## rhombohedral silver chromium disulfide (R3m), neutral V_S (6-fold site), biaxially strained by -2% in the (0001) plane, cell of 28 atoms
PBEsol results
total spin moment ms of the cell: 21 μ_B
maximum atom-resolved spin moment: 2.621 μ_B

## rhombohedral CNZr₃ (R3c), neutral V_N, 30-atom host supercell, chemical potentials taken from the elemental phases
PBE results
remark: doubtful: it includes the strain energy of another functional's geometry
defect formation enthalpy ΔHf: 3.9 eV

## orthorhombic P₂SSi₂ (Cmc2₁)
SevenNet-0 (machine-learned potential) results
E_f: -0.3 eV per atom

## RuFe (Pm-3m), (110) surface, 8.4 Å film
PBE results
net spin moment: 1.5 μB per atom

## zinc-blende indium(III) antimonide, neutral V_In, 32-site supercell
HSE06 results
total spin moment ms of the cell: 3 μ_B
maximum atom-resolved spin moment: 0.193 μ_B

## monoclinic Mg₄O₅Zn (C2/m)
PBEsol results
mh* (harmonic average over directions): 1.206 m_e

## ZrTe2 (P-3m1), neutral Cu interstitial, 27-atom cell
PBE+D3(BJ) results
maximum change in position of a host atom: 0.087 Å

## tetragonal EuSe₄Y₂ (I4̄2d), neutral V_Eu, 28-atom host supercell, chemical potentials taken from the elemental phases
PBE results
defect formation enthalpy ΔHf: 4.1 eV

## orthorhombic CN₃Ta₂V₂ (Fmm2)
PBE results
mixing energy relative to TaVN₂ and TaVC₂ in the Pmm2 structure: -13.46 meV atom⁻¹

## Ba2TiNbO6 (Fm-3m)
PBEsol results
cell volume per atom: 13 Å³/atom

## Mg3Zn3S5Se (P3m1), Ga substituting for Zn (site 1 of 3), 1 in 12
RPBE results
remark: doubtful: the moment doesn't fit the electron count, so bands are partly filled on this k-mesh
theoretical largest energy gap near the Fermi level: 1.489 eV
theoretical energy gap between occupied and unoccupied states: 0.000 eV

## cubic LiMg₃ (Fm3̄m)
MEAM (force field) results
bulk modulus: 30 GPa

## ScCu2InO4 (C2/m)
MACE-MPA-0+D3(BJ) (machine-learned potential) results
bulk modulus: 130 GPa

## monoclinic Al₄CuRu (P2₁/m)
PBEsol results
minimum interatomic distance: 2.477 Å

## monoclinic In₆SSe₃Te₂ (Cm), sheet, 2 monolayers
HSE06@PBE results
theoretical smallest valence-to-conduction band gap at the same k-point: 1.623 eV

## rhombohedral As₃Ga₅P₂ (R3m), (112̄0) surface plane, 4.0 Å thick film
PBE+D3 results
IP: 5.2 eV

## trigonal Ge₂SeSnTe₂ (P3m1), (010) surface plane, 8.5 Å thick film
r²SCAN results
theoretical smallest valence-to-conduction band gap at the same k-point: 0.993 eV

## grossite CA2
MACE-MPA-0+D3(BJ) (machine-learned potential) results
cell volume per atom: 13 Å³/atom
experiment: volume = 12.42 Å³/atom (295 K, diffraction)

## Cu2AlInF8 (Immm)
SevenNet-l3i5 (machine-learned potential) results
remark: doubtful: the cell and its end members may not have kept one structure
mixing energy relative to CuInF₄ and CuAlF₄ in the Cmmm structure: -2.609 meV atom⁻¹

## 3C-silicon carbide (F4̄3m)
HSE06@PBE results
theoretical smallest valence-to-conduction band gap at the same k-point: 5.737 eV
experiment: smallest direct gap = 6.0 eV (3C, 298 K)

## tetragonal Ni₂Si₂Y (I4/mmm)
PBEsol results
a-axis lattice constant: 3.925 Å
lattice parameter c: 9.450 Å
volumetric mass density: 5.988 g cm⁻³
⟨dNN⟩: 2.428 Å
minimum interatomic distance: 2.279 Å
experiment: a = 3.959, c = 9.55 Å (diffraction)

## triclinic Hf₂O₈TiZr (P1)
PET-OMat-S (machine-learned potential) results
mixing energy relative to HfZrO₄ and HfTiO₄ in the Pc structure: 9.764 meV atom⁻¹

## rhombohedral BiFeO3 (R3c), neutral Fe-on-Bi antisite, 30-atom cell
PBE results
average outward breathing displacement of the defect's nearest neighbours: -0.189 Å
maximum change in position of a host atom: 0.309 Å

## orthorhombic AsPTa₂ (Imm2)
SevenNet-l3i5 (machine-learned potential) results
bulk modulus: 185 GPa